First-principles data

We ran PET-MAD-S 1.6 (machine-learned potential) on WS3 (P4/nmm, No. 129) and found that its cell volume per atom is 28.3 Å³ per atom.

When ordered Sn0.5Si0.5O2 (P2, No. 3) is calculated with HSE06@PBE, the calculated smallest direct gap is 4.051 eV.

When 1T-TiSe2 (under 3 GPa) is calculated with GFN1-xTB (tight binding) (remark: doubtful: it relaxed to a cell whose proportions differ from the given one's by over 8%), the lowest optical-branch frequency at the BZ center (negative for an imaginary mode) is 132.7 cm⁻¹.

When SnMoS4 (P-6m2, No. 187) is calculated with PET-OMat-S+D3(BJ) (machine-learned potential), the cell volume per atom is 19.6 Å³ per atom.

We ran r2SCAN meta-GGA on W5Mo (Cmmm, No. 65) and found that its calculated E_g is 0.00 eV.

We ran PET-OMat-S (machine-learned potential) on TiSi2O6 (C222, No. 21) and found that its cell volume per atom is 16.0 Å³ per atom.

When γ-TiAl (P4/mmm, No. 123) (+2.4% equibiaxial strain in (100)) is calculated with r2SCAN meta-GGA, the average DOS within approximately ±0.2 eV of the Fermi level is 0.805 states/eV per atom, the average Fermi velocity is 4.060 10⁵ m/s, the energy difference ΔE with respect to the unstrained lattice is 13.07 meV/atom and the mean in-plane stress (negative in compression) is 5.405 GPa.

We ran HSE06 hybrid DFT on ordered Sb2Te0.75Se2.25 (Pm, No. 6) (uniaxially strained by +1% along [010]) and found that its calculated E_g is 0.83 eV.

We ran MACE-MPA-0 (machine-learned potential) on RuSi (P213) (on the lattice of CoSi) and found that its B_0 is 468 GPa.

We ran DFT (PBEsol) on SnGeTiSiO8 (Imm2, No. 44) (in the unit cell of SnGeHfSiO8) and found that its ⟨d_NN⟩ is 1.887 Å and its mean bond length between the Ti site and its 6 nearest neighbours is 1.988 Å.

When Ti2TaNbCo8 (R3m) (+1.5% uniaxial strain along [11-20]) is calculated with DFT (PBEsol), the cell volume per atom is 12.0 Å³ per atom.

We ran PET-OMat-S (machine-learned potential) on In4Ga3P6As (Cm) and found that its cell volume per atom is 24.4 Å³ per atom.

When Sr2FeTaO6 (P4/mmm, No. 123) (uniaxially strained by +0.8% along [100]) is calculated with DFT (PBEsol), the average DOS within approximately ±0.2 eV of the Fermi level is 0.275 states/eV per atom, the spin polarization around the Fermi energy is -42.83 % and the maximum atom-resolved spin moment is 3.030 μB.

We ran DFT (PBE) on Li3Te4TaO12 (P1, No. 1) (-0.75% equibiaxial strain in (001)) and found that its harmonic average of the effective mass of holes over crystal directions is 2.696 m₀, its energy difference ΔE with respect to the unstrained lattice is 0.334 meV/atom and its mean in-plane stress (negative in compression) is -0.304 GPa.

We ran DFT-LDA on Mo3InTe3 (P6_3/m, No. 176) (uniaxially strained by +2% along [11-20]) and found that its cell volume per atom is 24.5 Å³ per atom.

We ran PET-OMat-S (machine-learned potential) on MnZnO3 (R32, No. 155) (+1.5% equibiaxial strain in (0001)) and found that its cell volume per atom is 10.4 Å³ per atom.

When spinel MgRh2O4 is calculated with DFT (PBE), the lowest optical-branch frequency at the BZ center (negative for an imaginary mode) is 172.3 cm⁻¹ and the birefringence (n_e − n_o) is 0.000.

When BaPbZr2O6 (P4/mmm, No. 123) is calculated with DFT (PBEsol) (remark: doubtful), the harmonic average of the effective mass of holes over crystal directions is 1.488 m₀.

We ran HSE06@PBE on a sheet of GeSe (isotropic in-plane strain of +0.8%) and found that its IP is 4.54 eV.

We ran DFT (PBE) on W2MoO9 (Cmmm, No. 65) (+1% equibiaxial strain in (001)) and found that its energy difference ΔE with respect to the unstrained lattice is 3.777 meV/atom and its mean in-plane stress (negative in compression) is 4.221 GPa.

When MgSnTe2 (P4/mmm) is calculated with DFT (PBE), the formation energy per atom is -0.51 eV per atom.

When TiN (uniaxially strained by -0.75% along [110]) is calculated with PET-OMAD-S (machine-learned potential), the energy difference ΔE with respect to the unstrained lattice is 0.626 meV/atom and the uniaxial stress (+ tensile, − compressive) is -2.876 GPa.

When HfSiC2 (P3m1) (+1% uniaxial strain along [0001]) is calculated with MACE-MPA-0 (machine-learned potential) (remark: doubtful: it relaxed to a cell whose proportions differ from the given one's by over 8%), the energy difference ΔE with respect to the unstrained lattice is 0.402 meV/atom and the uniaxial stress (+ tensile, − compressive) is 0.880 GPa.

We ran GW (G0W0 from PBE) on rutile HfO2 (P4_2/mnm, No. 136) and found that its calculated smallest direct gap is 5.702 eV. When HfO2 (monoclinic, P21/c) is measured, the smallest direct gap is 5.61 eV (powder, 300 K, diffuse reflectance).